LiAlH4 (Pnma) by r2SCAN meta-GGA (remark: the crystal is unstable) → H2 removal energy averaged over the entire H2 content 0.32 eV per molecule
TbCr3Te3 (P-3m1) by r2SCAN meta-GGA (remark: 4f moments left out; the magnetic order is undecided) → maximum atomic magnetic moment μ_max 3.80 μ_B, μ_0M 0.29 T, abs(P(E_F)) 3 %, energy advantage of parallel spin alignment over the best alternative arrangement -300 meV per magnetic atom
FeGe (Cmcm) by r2SCAN meta-GGA → E_f 0.12 eV per atom
LiNiPO4 (Cc) by r²SCAN+U → maximum atomic magnetic moment μ_max 1.69 μ_B, μ_0M 0.00 T, energy advantage of parallel spin alignment over the best alternative arrangement -4.7 meV per magnetic atom; vs lab value: LiNiPO4 (olivine, Pnma): ordered moment 2.2 μB (for Ni)
FeAl15C12 (R3m) by r2SCAN meta-GGA → E_f -0.13 eV per atom
Bi2IrO7 (C2/c) by r²SCAN+rVV10 → E_f -0.86 eV per atom
CaTa2Ni4 (C2/m) by r2SCAN meta-GGA (remark: the magnetic order is undecided) → maximum atomic magnetic moment μ_max 0.08 μ_B, μ_0M 0.01 T, abs(P(E_F)) 1 %
Y2Cr2S5 (P21/c) by r²SCAN+rVV10 → E_f -1.72 eV per atom
KAsN2 (I-42d) by r2SCAN meta-GGA → E_f -0.02 eV per atom
MnAuSi2 (P1) by r2SCAN meta-GGA → E_f -0.12 eV per atom
CsPO3 (I-4) by r²SCAN0 → E_f -2.47 eV per atom; vs lab value: CsPO3 (P21/c): formation enthalpy -1241 kJ/mol (298.15 K, National Bureau of Standards evaluation)
LaFeSnO5 (C2/c) by r²SCAN+U+rVV10 → mass per unit volume 6.01 g/cm3, formation energy ΔE_cp relative to the most competing phases 76 meV per atom
Zr4PtSi4 (Amm2) by the RPA on formation and cohesion (on r²SCAN's orbitals) (remark: from hcp Zr) → RPA energy of formation ΔE_f -0.99 eV per atom
Ta3CN (P3m1) by r2SCAN meta-GGA → cell volume per atom 12.6 Å^3/atom
BaNi6Cr6GeO18 (R-3) by HSE06 hybrid DFT → maximum atomic magnetic moment μ_max 2.42 μ_B, μ_0M 0.00 T, energy advantage of parallel spin alignment over the best alternative arrangement -26 meV per magnetic atom
Sr3MgAs6O18I2 (R3), (0001) slab by r²SCAN+rVV10 → surface energy per unit area 0.08 J/m²
Mg3Zn2O5 (Cmc21) by r2SCAN meta-GGA → E_f -2.38 eV per atom
Na2ZnSn (Cmcm) by r2SCAN meta-GGA → E_f -0.21 eV per atom
NaHg4SbTe3 (R3) by r²SCAN+rVV10 → calculated E_g 0.33 eV
ZrTiGe2N5 (P21/m) by r2SCAN meta-GGA → cell volume per atom 11.9 Å^3/atom
BiNbSe4 (P2/c) by r²SCAN+rVV10 → mass per unit volume 6.30 g/cm3, formation energy ΔE_cp relative to the most competing phases 165 meV per atom, E_coh 3.89 eV per atom
YWSbO7 (P21/c) by r²SCAN+rVV10 → E_f -2.54 eV per atom
wolframite-type InVO4 (P2/c) by HSE06 hybrid DFT → calculated E_g (direct) 3.04 eV
Ti2O3 (Immm) by HSE06 hybrid DFT → maximum atomic magnetic moment μ_max 0.63 μ_B, μ_0M 0.00 T